First-principles data

In3GaN4 in P3m1 by PET-MAD-S 1.6+D3(BJ) (machine-learned potential) => volume 14 Å³/atom
Sn2Li2C3 in R3m, at 2 GPa by DFT (PBEsol) => cell length a 3.468 angstrom, lattice parameter c 27.38 angstrom, ρ 5.018 g/cm3, ⟨dNN⟩ 2.146 angstrom, shortest Sn–X distance (X in the first shell) 2.109 angstrom, maximum distance from Sn to its first-shell neighbors 2.202 angstrom
Os in P63/mmc, -2% uniaxial strain along [11-20] by PET-OMat-S (machine-learned potential) => volume 14 Å³/atom [measured: unstrained Os (P63/mmc): volume 13.98 Å³/atom (diffraction)]
Al2In5NAs6 in Imm2 by PET-OMAD-S+D3(BJ) (machine-learned potential) => volume 24 Å³/atom
Ga2AsSb in R3m, on the lattice of In2AsSb by r2SCAN meta-GGA => calculated band gap 0.0 eV [measured: unstrained GaAs0.5Sb0.5 (alloy, F-43m): band gap 0.81 eV]
WTiCN in R3m by PET-OMat-S (machine-learned potential) => second-order elastic constant C44 136.3 GPa, ν (Hill average) 0.300, polycrystalline longitudinal sound velocity 6.705 km s⁻¹, polycrystalline transverse sound velocity 3.583 km s⁻¹, elastic Debye temperature θD 549.5 K
MoSn3S8 in R-3m by DFT (PBE) => ρ 4.080 g/cm3, ⟨dNN⟩ 2.511 angstrom, cell length a 7.499 angstrom, lattice parameter c 17.76 angstrom, mean distance d_avg of the 6 nearest atoms from the Mo site 2.433 angstrom
Mg2STe in R3m by DFT (PBEsol) => G_Hill 14.39 GPa, Hill-averaged Young's modulus 38.94 GPa, second-order elastic constant C11 68.31 GPa, second-order elastic constant C12 33.03 GPa, second-order elastic constant C13 29.66 GPa
Ga3In3PAs5 in Pmm2, +1.5% uniaxial strain along [001], other dimensions held by DFT (PBEsol) => strain energy 1.571 meV/atom, uniaxial normal stress (compression negative) 1.419 GPa
Ge2SSe3 in C2 by SevenNet-0 (machine-learned potential) => E_f -0.3 eV/atom
PbLi8O6 in R-3, at 2.5 GPa by DFT (PBEsol) => volume 9 Å³/atom [measured: PbLi8O6 (R-3) at ambient pressure: volume 9.24 Å³/atom (diffraction)]
GaAl5As4Sb2 in P1, +2% biaxial strain in the (100) plane, other dimensions held by DFT (PBE) => calculated lowest direct band-gap energy E_dir 0.680 eV
Li2Cs2SiO4 in P-1, -1.2% biaxial strain in the (100) plane by HSE06@PBE => calculated lowest direct band-gap energy E_dir 5.670 eV
Zn2SeTe in P3m1 by DFT (PBE) => CBM effective mass 0.10 m_e
NiCoMo2 in Pmmm by DFT (PBE) => electronic density of states near the Fermi level (within about 0.2 eV) 0.830 states/eV per atom, ⟨vF⟩ 3.298 10⁵ m/s
Ni3Sn4 in C2/m, at 3 GPa by DFT (PBE) => volume 18 Å³/atom [measured: Ni3Sn4 (C2/m) at ambient pressure: volume 17.86 Å³/atom (diffraction)]